Simulation summary

A7 Sb
functional: GGA-PBEsol
mean atomic volume: 29.9 Å³/atom
measured: volume = 30.21 Å³/atom (299 K, diffraction)

Na2CuAsSe4 in I-42m
functional: GGA-PBEsol
mean atomic volume: 26.1 Å³/atom